Calculated properties

Compound & Symmetry & Case & Theory & Remark & Result & experiment \\
\hline
ZrVSiGe & Pmm2 & - & PBEsol & - & density of states within about 0.2 eV of the Fermi level 0.540 states/eV per atom & - \\
cubic strontium stannate & - & at 8 GPa & LDA & - & calculated band gap 1.81 eV & SrSnO3 (orthorhombic perovskite, Pnma) at ambient pressure: band gap 4.27 eV (indirect) \\
ReMn$_{2}$Cu$_{3}$Al$_{6}$ & C2/m & +4.5% strain along the [001] axis, no transverse cell relaxation & PBE & - & mean distance to the nearest neighbour 2.595 Å; shortest distance from Mn to its first shell of neighbours 2.593 Å; longest distance from Mn to its first shell of neighbours 3.400 Å & - \\
CdZn$_{2}$Se$_{3}$ & P3m1 & +1% uniaxial deformation along [11$\bar{2}$0] & PBE & - & hole mass (harmonic mean over directions) 0.248 m_e; energy relative to the unstrained cell 0.446 meV/atom; uniaxial stress, positive in tension 0.554 GPa & - \\
niobium disulphide & - & 2D slab & PBE & - & work function 5.31 eV & - \\
NiCu$_{2}$Zn & P4/mmm & -1.5% uniaxial deformation along [001] & PET-OMAD-S (machine-learned potential) & - & volume 11.4 Å³ per atom & unstrained NiCu2Zn (P4/mmm): volume 12.01 Å³/atom (diffraction) \\
tetratantalum hafnium pentacarbide & Immm & -1% uniaxial deformation along [001] & r2SCAN & - & lattice constant a 3.189 Å; lattice constant b 4.507 Å; lattice constant c 15.73 Å; density 14.14 g/cm³; mean distance to the nearest neighbour 2.231 Å; shortest distance from C to its first shell of neighbours 2.223 Å & - \\
Cd$_{2}$Ru$_{2}$O$_{7}$ & Fd$\bar{3}$m & - & PBEsol & doubtful & formation energy -1.07 eV per atom & - \\
BaCdS$_{2}$ & R$\bar{3}$m & at 6 GPa & PET-OMAD-S (machine-learned potential) & - & volume 22.9 Å³ per atom & BaCdS2 (Pnma) at ambient pressure: volume 26.38 Å³/atom (diffraction) \\
Sr$_{2}$BiTaO$_{6}$ & R$\bar{3}$ & ε$_{biax}$ = +3% in the (0001) plane, all other strains zero & PBEsol & without LO-TO splitting & highest zone-center phonon frequency 704 cm⁻¹ & - \\
In$_{5}$AlP$_{6}$ & Cm & - & rVV10 & doubtful: it includes the strain energy of another functional's geometry & formation energy -0.28 eV per atom & - \\
HfTaC$_{2}$ & R$\bar{3}$m & - & PBE & - & volume 11.8 Å³ per atom & - \\
orthorhombic barium titanium oxide & - & - & PBE & - & volume 13.6 Å³ per atom & volume 12.87 Å³/atom (diffraction) \\
Cd$_{2}$SeTe & R3m & - & PBE & - & calculated band gap 0.24 eV & - \\
Ta$_{2}$CrMoP$_{4}$ & P3m1 & - & PBEsol & - & density of states within about 0.2 eV of the Fermi level 0.524 states/eV per atom & - \\
HZO & P$\bar{4}$m2 & strained +2.4% in shear between [001] and [110] & GW (G0W0 from PBE) & - & calculated band gap 5.92 eV & - \\
Al$_{2}$SeS & R3m & - & PBE+D3(BJ) & - & hole mass (harmonic mean over directions) 0.509 m_e; shear modulus (Hill average) 19.59 GPa; Young's modulus (Hill average) 48.96 GPa; elastic constant C11 102.7 GPa; elastic constant C12 27.02 GPa & - \\
Mo4S3Se5 & P3m1 & P3m1 order with 25% unlike pairs & PET-MAD-S 1.6+D3(BJ) (machine-learned potential) & - & energy relative to the P3m1 order with 15% unlike pairs -1.204 meV/atom & - \\
SnSe2 & - & sheet & PET-OMAD-S (machine-learned potential) & without LO-TO splitting & highest zone-center phonon frequency 256 cm⁻¹ & - \\
tetragonal lead titanium oxide & - & ε$_{biax}$ = +2% in the (110) plane, all other strains zero & PET-OMat-S (machine-learned potential) & doubtful: it relaxed to a cell whose proportions differ from the given one's by over 8% & energy relative to the unstrained cell 5.748 meV/atom; mean in-plane stress, positive in tension 3.095 GPa & - \\
tricobalt tellurate & R3 & - & PET-OMat-S (machine-learned potential) & not the ground state & lowest optical phonon at the zone centre (negative if imaginary) 121.6 cm⁻¹ & - \\
CoCu & P-6m2 & - & PBE & - & formation energy 0.14 eV per atom & - \\
MoReS$_{4}$ & - & 2D slab, +0.8% in-plane biaxial strain & PBE & - & mean distance to the nearest neighbour 2.397 Å; height between the outermost atoms 3.223 Å; shortest distance from Mo to its first shell of neighbours 2.405 Å; longest distance from Mo to its first shell of neighbours 2.467 Å & - \\
normal spinel magnesium indium sulfide & - & - & PBE & doubtful: it includes the strain energy of another functional's geometry & formation energy -0.83 eV per atom & - \\
CeCu2SiGe & I4mm & -0.8% biaxial strain in the (100) plane & PET-OMat-S (machine-learned potential) & - & energy relative to the unstrained cell 1.443 meV/atom; mean in-plane stress, positive in tension -1.727 GPa & - \\
MgCdTe2 & P-4m2 & +2.4% uniaxial strain along [001], other dimensions held & PBEsol & - & lowest optical phonon at the zone centre (negative if imaginary) 45.54 cm⁻¹ & - \\
LaPO4 & Cmcm & - & LDA & - & formation energy -3.11 eV per atom & LaPO4 (monoclinic, P21/c): formation enthalpy -1912.5 kJ/mol (298 K) \\
Ni$_{2}$CuSn & R3m & under biaxial strain of +1% in the (0001) plane & PBEsol & - & strain normal to the (0001) plane -0.755 % & - \\
TiO2-II & Pbcn & - & PBE & - & calculated smallest direct gap 2.659 eV & TiO2 (anatase, I41/amd): smallest direct gap 3.5 eV \\
Hg5STe4 & R3m & - & PBE & - & volume 34.8 Å³ per atom & - \\
W3NbGeSi7 & Imm2 & - & SevenNet-0 (machine-learned potential) & without LO-TO splitting & highest zone-center phonon frequency 334 cm⁻¹ & - \\
alpha-pentatantalum trisilicide & - & under biaxial strain of -0.5% in the (110) plane & PET-MAD-S 1.6 (machine-learned potential) & - & volume 15.6 Å³ per atom & unstrained Ta5Si3 (I4/mcm): volume 15.44 Å³/atom (diffraction) \\